Computed values

[transition-state theory on HSE06-D3(BJ)//r2SCAN+rVV10] amorphous HfO2 with 6.7 OH per nm², reaction O-H* + Hf(MeCp)2Me(OMe) → O-Hf(MeCp)2(OMe)* + CH4 (Hf(MeCp)2Me(OMe) = methoxo(methyl)bis(methylcyclopentadienyl)hafnium) at a full inhibitor layer of (dimethylamino)trimethylsilane (bound by SiMe3(NMe2) + H* → SiC3H9* + C2H7N; 2.5 per nm²), less one molecule per cell,, 1.19 nm² cell, gas at 10 Pa (remark: not checked against measurements; a spectator ligand has slipped on or left its metal; an unconfirmed saddle; one patch of a glass that a learned potential made; the separated products may be too high; with estimated vibrations): log10 of the net turnover frequency in s⁻¹ at 150 °C, neglecting competing reactions = -7.8, log10 of the net turnover frequency in s⁻¹ at 250 °C, neglecting competing reactions = -6.7, log10 of the net turnover frequency in s⁻¹ at 350 °C, neglecting competing reactions = -6.3
[PBEsol ΔSCF on r2SCAN+rVV10 geometries] Mo(110), with half a layer of O in threefold hollows (2×1), surface Mo atom (bonded to O and 10 Mo, and to C of the adsorbate; 1.1 Å below the adsorbate-free surface's top heavy atom; one of 2 alike) beside reacted AlMe3 (split into C2H6Al (on O) and CH3 (on Mo)), coverage 0.89 per nm² (remark: its lab check passed, but had no case like this; other products may be lower): Mo 3d5/2 binding energy (referenced to the Fermi level, calibrated to one measured line) = 228.11 eV, EB(Mo 3d5/2) − EB(substrate Mo 3d5/2) = 0.21 eV
[LAK + Boltzmann transport with a constant mean free path] BaPdSb₂ (space group Cmcm), r2SCAN-optimized geometry with lattice parameters a < c < b (remark: the same calculation in r2SCAN missed its lab check; without dispersion, so weakly bound layers or chains may lie too far apart; so anisotropic that a polycrystal's value can lie far from the mean): ordinary Hall coefficient for B ∥ a and ωcτ ≪ 1 at 295 K (RH < 0 for electrons) = -6.57 ×10⁻¹⁰ m³/C, weak-field ordinary Hall coefficient at 295 K with the magnetic field along the b axis = 3.29 ×10⁻¹⁰ m³/C, ordinary weak-field Hall coefficient at 295 K with the field along the c axis (negative for electron-like carriers) = 24.2 ×10⁻¹⁰ m³/C, ordinary Hall effect (OHE) coefficient averaged over orientations at 295 K (weak field, negative for electrons) = 6.97 ×10⁻¹⁰ m³/C
[scalar-relativistic MP2] isolated neutral Sc–Se atom pair, lowest electronic state found, head-on collision, vs. center-of-mass energy (remark: not checked against measurements): r_min(E = 1000 eV) = 0.538 Å, r_min(E = 3000 eV) = 0.3727 Å
[CCSD(T)//ωB97X-D3(BJ)] gas-phase dissociative ionization e⁻ + HfCp(OH) → HfCp⁺ + OH + 2 e⁻ (remark: not checked against measurements; a ground state's spin is unsure): thermochemical onset at 0 K = 11.81 eV
[r2SCAN-D4//ωB97X-D3(BJ)] the gas-phase dissociative ionization e⁻ + CrO3 → CrO2 + O⁺ + 2 e⁻ (remark: not checked against measurements; the double hybrid and the other functionals disagree): thermochemical onset at 0 K = 18.70 eV
[ωB97X-D3(BJ)] gaseous BCl2(NEtMe), name: dichloro(ethylmethylamino)borane: zero-point energy = 3.259 eV
[rev-vdW-DF2] OH(ads) on Rh(211), simulation cell of 1.07 nm² in the surface plane: average formation energy per adsorbate with respect to H₂O and H₂ gases, 15.9 adsorbates/nm² = 0.01 eV, average formation energy per adsorbate with respect to H₂O and H₂ gases, 16.9 adsorbates/nm² = 0.06 eV
[rev-vdW-DF2 on r2SCAN+rVV10 geometries] amorphous Si₄₂C₁₀O₆₄ cell representing H-free SiOC with 9 at.% C, one He atom, energetically preferred site in one glass model, centered 2.94 Å from the nearest atom of the unperturbed network, closest approach He–O at 2.94 Å (remark: not checked against measurements; the glass is a bond-switching model): solution energy (relative to the free gas, negative if bound) = -0.06 eV
[DFT-HSE06] sinoite (disilicon dinitride oxide), Si vacancy (VSi), spin magnetic moments of 1 and 0 μB in charge states +1 and 0, respectively (remark: such values missed their lab check): photoluminescence linewidth at 0 K for recombination of a conduction-band electron with the defect in charge state +1 = 0.66 eV
[TASK] interstitial O near the interface of amorphous Al2O3 on amorphous InGaZn4O7, 5.4 Å into the amorphous Al2O3 from interface 2, bonded to 1 O at charge +2, bonded to 4 Al at charge -2 (remark: one site in one model; a metastable level in HSE06; the defect moves or rebonds away from this site; its depth differs with its charge; the same calculation in HSE06 missed its lab check): Et − Ev (0/-1), a-InGaZn₄O₇ = 1.02 eV
[harmonic transition-state theory on RPBE//rev-vdW-DF2] surface reaction Al(C₂H₅)₃* + Ti(CH₃)Cl₃* → Al(C₂H₅)₃Cl* + Ti(CH₃)Cl₂* on the Al-terminated γ-TiAl(110) surface (remark: may include the slab's own magnetism; the saddle is only one stage's, and another may be higher; DFT didn't follow the whole path): 300 °C reverse rate constant per site at unit coverages, log10(k/s⁻¹) = 9.1
[PBEsol on r2SCAN geometries] Ru(0001)/amorphous SiO₂/Ru(0001) with an excess of 1.1 O atoms nm⁻², Ru vacancy (4.2 Å into the electrode from the electrode's outer plane; nearest its centre are Ru at 2.6 Å, Ru at 2.6 Å and Ru at 2.6 Å) in a stack (remark: atoms' shifts narrowly missed their lab check; one small model of the interface): mean initial-state Ru 3d core-electron binding energy shift (ΔCEBE) induced by the defect on 3 atoms lying 3.8 Å from its centre, the lower in value of 2 classes at that radius = -0.02 eV, initial-state ΔBE(Ru 3d) due to the defect (single atom, higher ΔBE of 2 site types 3.8 Å from defect center) = 0.05 eV
[DFT-HSE06] monoclinic P21/c Hf₀.₅Zr₀.₅O₂ with 6.25% cation-site Ni doping and 3.12% of O sites vacant for charge compensation, fully relaxed, single Hf₁₅Zr₁₅Ni₂O₆₂ SQS: one third of the trace of the static dielectric tensor at fixed strain = 17.4, smallest principal component of the clamped static dielectric tensor = 14.9, median principal value of the static relative permittivity tensor, constant strain = 18.1, maximum principal static dielectric constant, strain-clamped = 19.2
[r2SCAN+rVV10] Mo(NtBu)2(NMe2)2 adsorbed on bare Cu2O(111), coverage 0.81 per nm², intact: total Bader charge summed over the adsorbate atoms, net of nuclear charge = 0.16 e, vacuum-level change caused by the adsorbate = -1.35 eV
[r2SCAN-D4//PBE0-D3(BJ)] gas-phase reaction SiCl3(NiPr2) → SiCl3 + NiPr2 (remark: not checked against measurements): ΔH_diss(298 K) of the bond = 359.2 kJ/mol
[rev-vdW-DF2 on r2SCAN+rVV10 geometries] single Li atom on free-standing monolayer 1H-MoSe₂ with a V_MoSe3 vacancy complex (one Mo and three neighbouring Se, cut from the upper face) (remark: not checked against measurements; leaving the opening costs more): Eb(top→bottom) through the sheet, referenced to the landing site = 0.25 eV, penetration barrier from below, relative to the landing site = 0.14 eV
[r2SCAN + one-dimensional multiphonon theory with HSE06 coupling] β-Si3N4 (space group P63/m), Sb on Si's site, net spin 0 μB at charge -1 and 1 μB at charge -2 (remark: it has rearranged away from the named sites; such values missed their lab check badly, and real capture can be far faster): direct non-radiative multiphonon capture cross-section for electrons at 300 K, defect initially in charge state -1 = 3.4e-21 cm²
[r2SCAN+rVV10] borosilicate glass with an atomic ratio B:Si = 4:15 (modeled as Si₃₀B₈O₇₂), reaction B-O + NH3 → B-NH2 + H-O of one molecule with one B-O bond, attack on B with 3 O ligands, at one bond of length 1.37 Å selected for a low TS, leaving O attached to 1 B and 1 Si at 124° relative to the bond (remark: this method missed its lab check on reaction energies; the glass is a bond-switching model): energy change on reaction, starting from the free gas and the gas-free glass (negative when favoured) = -0.46 eV
[LDA on r2SCAN+rVV10 geometries] free-standing (11-20) film of 5 cation layers cut from hexagonal (P-3m1) La2O3, indices based on a 3.9 × 3.9 × 6.1 Å unit cell, bare surfaces (remark: not checked against measurements): specific surface energy (mean of both faces) = 1.22 J m-2, energy relative to the bulk hexagonal (P-3m1) phase = 629.2 meV per cation, vacuum-level difference ΔE_vac between the two sides (absolute value) = 0.00 eV
[HSE06 ΔSCF on r2SCAN+rVV10 geometries] gaseous tricarbonyl(2,3-dimethylbutadiene)ruthenium (Ru(dmbd)(CO)3), C atom (bonded to 3 H and C; one of 2 alike), isolated molecule (remark: its lab check passed, but lacked some of these elements): vacuum-referenced C 1s core-level binding energy calibrated against one experimental peak = 290.90 eV, ΔEB(C 1s) relative to C bound to 4 H in CH₄(g) = 0.06 eV
[LDA on r2SCAN+rVV10 geometries] wurtzite-phase AlN(0001) layer between two platinum (111) contacts held at the same potential, film thickness 8 cation planes, face-centered cubic platinum strained in-plane to match the film, atomically sharp interfaces, single-domain state (remark: the same calculation in r2SCAN+rVV10 missed its lab check; an electrode reconstructed; includes any change in the interface's bonding): n-type SBH difference between polarization states (away from minus toward the electrode) = 0.06 eV
[LAK on r2SCAN geometries] amorphous multicomponent oxide with In, Ga and Zn cations in a mole ratio of 1:1:2, O atom (neighbours Ga at 1.83 Å (which has 3 O), Zn at 1.95 Å (4 O), Zn at 1.97 Å (4 O); 2.77 Å from the defect) at an O vacancy (charge +1; the missing O was bonded to 1 In, 1 Ga and 2 Zn; nearest metals Ga at 1.9 Å, Zn at 1.9 Å, In at 2.1 Å, Zn at 2.4 Å and In at 3.3 Å) (remark: a learned potential made the glass; it may ionize in a larger cell; this form is never the stable one in HSE06): Ns↑ − Ns↓ in the atom's PAW sphere = 0.005 electrons, np↑ − np↓ within the atomic PAW sphere = 0.058 electrons
[optB88-vdW//rev-vdW-DF2] AlH₃F(ads) → AlH₃(ads) + F(ads) on Al-terminated Al₃Ti(110) (remark: this method puts whole depositions too far uphill): ΔE of reaction with adsorbates at infinite separation = 0.25 eV
[HSE06 ΔSCF on r2SCAN+rVV10 geometries] SiO₂ (amorphous, 4.1 surface OH per nm²), C atom (in a molecule with no bond to the surface; bonded to 3 H and N; one of 10 alike) of intact adsorbed Ta(NMe2)5, surface concentration Γ = 0.69 nm⁻² (remark: not checked against measurements; one small patch, and a learned potential made the glass; the surface is metastable, as it has a lower form; at best metastable, as a reacted form is lower): core-level C 1s binding-energy shift (relative to C bonded to 3 H and N in gaseous Ta(NMe2)5) = -0.05 eV
[DFT-r2SCAN] Hf2SnC MAX phase (space group P63/mmc): length of lattice vector a = 3.332 Å, cell length c = 14.417 Å; vs observed: a = 3.32, c = 14.388 Å
[ωB97M-V//ωB97X-D3(BJ)] gaseous Rh(EtCp)(CO)2, name: dicarbonyl(ethylcyclopentadienyl)rhodium (remark: not checked against measurements): vertical IP = 7.45 eV, first adiabatic ionization energy = 7.08 eV, EA (adiabatic) = 0.42 eV, vertical detachment energy of the anion = 1.25 eV
[harmonic transition-state theory on optB88-vdW//rev-vdW-DF2] CH₃C(CH₂)N* → CH₃CCH₂* + N* on ε-TaN(10-11) (N-terminated) (remark: the same calculation in rev-vdW-DF2 missed its lab check on barriers): log10 k_fwd (s⁻¹) at 200 °C = -1.8, log10 k_fwd (s⁻¹) at 300 °C = 0.9, log10 k_fwd (s⁻¹) at 400 °C = 2.7, 300 °C reverse rate constant per site at unit coverages, log10(k/s⁻¹) = -1.5
[r2SCAN+rVV10] acetic acid adsorbed on hydroxylated monoclinic ZrO2(-111), with 4.5 bridging OH per nm², coverage 0.75 per nm², reacted: split into C2H3O2 (on Zr) and H (on O), 1 O-H bond opened (remark: not checked against measurements; other products may be lower): ΔE_ads, reactive, from the gas phase (exothermic < 0) = -1.77 eV
[ωB97M-V with measured sublimation enthalpies and rev-vdW-DF2's formation energy of the solid] reaction 1/2 [Cu(Me-amd)]2(g) + 8/3 [AlH(CH3)2]2(g) → CuAl(s) + 1/3 Al(Me-amd)(CH3)2(g) + 2/3 AlH2(Me-amd)(g) + 10/3 Al(CH3)3(g) + 2 H2(g), Me-amd: N,N'-dimethylacetamidinate (remark: this method missed its lab check): reaction enthalpy at 298 K = -0.29 eV
[r2SCAN+rVV10] one Sr atom on free-standing monolayer 1T-SnS2 with one S vacancy in the upper face (remark: this method missed its lab check): Eb at the lowest-energy site, relative to the free atom (positive = bound) = 5.27 eV, energy at the most stable site relative to bulk Sr = -3.29 eV, energy of the most strongly bound site measured from the adatom state on the pristine sheet = -1.28 eV
[a collision-limit estimate on r2SCAN-D4//PBE0-D3(BJ)] the gas-phase reaction In(hfac)3 → In(hfac)2 + hfac, hfac: hexafluoroacetylacetonato (remark: not checked against measurements): common logarithm of an upper bound on the high-pressure-limit rate constant in s⁻¹ at 200 °C = -20.0, common logarithm of an upper bound on the high-pressure-limit rate constant in s⁻¹ at 300 °C = -12.6, common logarithm of an upper bound on the high-pressure-limit rate constant in s⁻¹ at 400 °C = -7.5